HSE predicts that the (010) surface of HfNbN$_2$ (Pbcm, orthorhombic) (10.5 Å film) has an electronic density of states near the Fermi level (within about 0.2 eV) of 0.235 states/eV per atom.
LDA predicts that La$_2$AsTe (Pmmn, orthorhombic) has an electronic density of states near the Fermi level (within about 0.4 eV) of 0.481 states/eV per atom.
r²SCAN predicts that Co$_6$NiCu$_3$ (P3m1, trigonal) has a unit-cell parameter a of 2.473 Å and a unit-cell parameter c of 20.66 Å.
HSE predicts that Au-site Pt (site 1 of 3) in La$_2$Au$_4$Al$_3$Si (P$\bar{4}$m2, tetragonal) (1 in 16) has an electronic density of states near the Fermi level (within about 0.4 eV) of 0.408 states/eV per atom.
rev-vdW-DF2 gives a neutral vacant W site in NbVW (Imma, orthorhombic) (36-atom cell) an electronic density of states near the Fermi level (within about 0.4 eV) of 0.803 states/eV per atom.
GGA-PBEsol gives Pt substituting for Ir in La2Ir2Ni (C2/m) (1 in 12) an electronic density of states near the Fermi level (within about 0.4 eV) of 0.668 states/eV per atom.
r2SCAN+D3(BJ)+SOC gives HfZrVSe$_6$ (R3, rhombohedral) (remark: doubtful: the cells may be in different spin or electronic states, so their differences needn't come from the stated change) an electronic density of states near the Fermi level (within about 0.4 eV) of 0.371 states/eV per atom, a maximum atom-resolved spin moment of 1.474 μ_B, a largest orbital moment magnitude on any atom of 0.047 μ_B and a mixing energy relative to Zr$_2$VSe$_6$ and Hf$_2$VSe$_6$ in the R$\bar{3}$ structure of -4.504 meV atom⁻¹.
MS-PBEl predicts that InSbSTe$_2$ (Pm, monoclinic) (remark: doubtful: it includes the strain energy of another functional's geometry) has a formation enthalpy of -0.21 eV atom⁻¹.
r2SCAN+D3(BJ) gives a neutral vacant Ti site in BaAl$_2$Ti$_2$O$_8$ (P$\bar{3}$, trigonal) (26-atom cell, from the pure elements) an energy of formation of 16.77 eV.
GGA-PBEsol predicts that Hf3Ti4C7 (R-3m) has a formation enthalpy of -0.92 eV atom⁻¹.
LDA predicts that Y$_4$ZnC$_2$Bi (P$\bar{6}$m2, hexagonal) (remark: doubtful: it includes the strain energy of another functional's geometry) has a formation enthalpy of -0.44 eV atom⁻¹.
r²SCAN predicts that Ca$_2$Ag$_2$Al$_3$Ga$_3$ (C2, monoclinic) has an average distance from Ga to its 5 nearest neighbors of 2.639 Å and an average distance from Al to its 5 nearest neighbors of 2.685 Å.
LDA predicts that Ni-site Sb in NiSe (R$\bar{3}$m, rhombohedral) (1 in 14) has an electronic density of states near the Fermi level (within about 0.4 eV) of 0.785 states/eV per atom.
rMS-RPBEl predicts that a neutral vacant Ca site in Ca$_2$Pd$_3$Au (R$\bar{3}$m, rhombohedral) (24-atom cell) has an electronic density of states near the Fermi level (within about 0.4 eV) of 0.449 states/eV per atom.
HSEsol gives the (110) surface of Tl$_2$HgBr$_4$ (C2/m, monoclinic) (8.4 Å film) a calculated VBM–CBM gap of 3.75 eV.
GGA-PBEsol gives the (001) surface of Ir$_2$Ni (I4/mmm, tetragonal) (5.4 Å film) a calculated VBM–CBM gap of 0.00 eV.
LDA predicts that the (001) surface of FePt2 (I41/amd) (11.5 Å film) has an electronic density of states near the Fermi level (within about 0.2 eV) of 0.981 states/eV per atom and a maximum atom-resolved spin moment of 3.239 μ_B.
r²SCAN predicts that YSeS (P1, triclinic) has a Hill-averaged shear modulus G$_H$ of 28.64 GPa, a Young's modulus (Voigt–Reuss–Hill average) of 75.40 GPa, a mixing energy relative to YS$_2$ and YSe$_2$ in the C2/m structure of 22.69 meV atom⁻¹, a Poisson's ratio (Voigt–Reuss–Hill average) of 0.316, a polycrystalline P-wave velocity of 4.888 km s⁻¹ and an isotropic aggregate V$_S$ of 2.533 km s⁻¹.
EAM (force field) predicts that the (010) surface of Mo$_3$Ag (Cmmm, orthorhombic) (4.3 Å film) has a surface formation energy of 1.73 J/m².
r2SCAN+SOC predicts that Ag substituting for Cu in MgCuIn4 (I4/mcm) (1 in 4) (remark: doubtful) has an electronic density of states near the Fermi level (within about 0.4 eV) of 0.283 states/eV per atom.
HSE gives the (101) surface of CaPd$_4$Sn$_2$ (I4/mcm, tetragonal) (8.7 Å film) (remark: doubtful: it includes the strain energy of another functional's geometry) a surface formation energy of 1.13 J/m².
Measurements on LaNbO4 (monoclinic fergusonite, C2/c) find a band gap of 4.35 eV (powder, UV-vis diffuse reflectance). HISS predicts that tetragonal LaNbO$_4$ has a calculated largest E$_g$ near the Fermi energy of 6.749 eV and a calculated occupied-unoccupied gap of 6.749 eV.
HSE gives W-site Ga in Ba$_3$W$_2$O$_9$ (R$\bar{3}$c, rhombohedral) (1 in 4) (remark: doubtful) a ΔE$_{sub}$ of 8.67 eV.
PET-MAD-S 1.6 (machine-learned potential) gives SrZn (Pnma) a formation enthalpy of -0.21 eV atom⁻¹.